Crystal, Symmetry, System, Method, Remark, Result, expt.
BaPbTi2O6, P4/mmm, -, DFT (PBE), -, "D_calc 6.951 g/cm³; mean nearest-neighbor separation 2.157 Å; unit-cell parameter a 4.004 Å; c-axis lattice parameter 7.992 Å; ⟨dNN⟩ (Ba site, 12-fold coordination) 2.845 Å", -
cubic HfO2, -, -, SevenNet-l3i5+D3(BJ) (machine-learned potential), -, Voigt–Reuss–Hill shear modulus 112.0 GPa; E_VRH 293.8 GPa; energy relative to the Pca21 phase 50.20 meV per atom; isotropic Poisson ratio (VRH) 0.311; polycrystalline longitudinal sound velocity 6.137 km s⁻¹; shear sound speed (polycrystalline) 3.213 km s⁻¹, "HfO2 (P21/c): shear modulus 109.2 GPa (powder, sonic resonance at room temperature); HfO2 (monoclinic, P21/c): Young's modulus 240 GPa (298 K); HfO2 (phase not stated): Poisson's ratio 0.2"
ordered InTe0.6S0.4, I4/mmm, uniaxial strain ε = -1.5% along [100], DFT (PBEsol), -, volume 26.5 Å³ per atom, -
Pb2InTaO6, P4/mmm, -, MACE-MPA-0 (machine-learned potential), without LO-TO splitting, highest-frequency Γ mode without LO–TO splitting 738 cm-1, -
MgZnSSe, P3m1, -0.8% uniaxial strain along [0001], PBEsol0, -, "calculated direct gap Eg,dir 3.694 eV", -
EuCdZnP2, P3m1, "+3% biaxial strain in (11-20), no Poisson relaxation", DFT (PBEsol), -, total magnetic moment per atom 1.40 μB per atom, -
1T-SnSe2, P-3m1, -, DFT-LDA, -, calculated band gap 0.19 eV, "optical gap 1.21 eV (300 K, piezoreflectance)"
Pt3Ag, Pm-3m, at the lattice parameters of Pt3Zn, PET-MAD-S 1.6 (machine-learned potential), -, polycrystalline longitudinal sound velocity 4.184 km s⁻¹; shear sound speed (polycrystalline) 1.853 km s⁻¹; Debye temperature from elastic constants 253.7 K, -
HgZn5S6, Pm, -, rSCAN, -, electron band mass 0.18 mₑ, -
Fe2PtPdNi4, Pmmm, -, PET-OMat-S (machine-learned potential), -, volume 12.3 Å³ per atom, -
zinc-blende AlP, F-43m, -, DFT (r2SCAN), without LO-TO splitting, highest-frequency Γ mode without LO–TO splitting 439 cm-1, "zone-centre TO phonon 54.5 meV, or 440 cm⁻¹ (zincblende)"
Ga5AlN6, Pm, -, PET-OMat-S (machine-learned potential), -, Voigt–Reuss–Hill shear modulus 109.1 GPa; E_VRH 269.8 GPa, -
β-Cu2HgI4, I-42m, biaxially strained by -1.2% in the (100) plane, DFT (r2SCAN), -, c-axis lattice parameter 12.47 Å; D_calc 5.996 g/cm³; mean nearest-neighbor separation 2.643 Å; d_min(I–first shell) 2.609 Å; largest I–ligand distance in the first coordination shell 2.847 Å; strain perpendicular to the (100) plane 1.384 %, "unstrained Cu2HgI4 (I-42m): a = 6.092, c = 12.243 Å (diffraction); unstrained Cu2HgI4 (tetragonal (red), I-42m): density 6.116 g/cm³"
ordered Sn0.125Si0.375Ge0.5, Pmm2, "-4.5% biaxial strain in (001), no Poisson relaxation", DFT (r2SCAN), -, direction-averaged in-plane stress σip (positive for tension) -9.933 GPa, -
rock-salt HgS, Fm-3m, initial structure: R3m, PET-OMAD-S (machine-learned potential), doubtful: it includes the strain energy of another functional's geometry, formation energy per atom -0.07 eV atom⁻¹, "HgS (P3121): formation enthalpy -58.2 kJ/mol, or -0.302 eV/atom (298 K, red form)"
RhAl2, P4/mmm, -, DFT (PBE), -, DOS near EF (about ±0.2 eV) 0.423 states/eV per atom; average vF 7.182 10⁵ m/s, -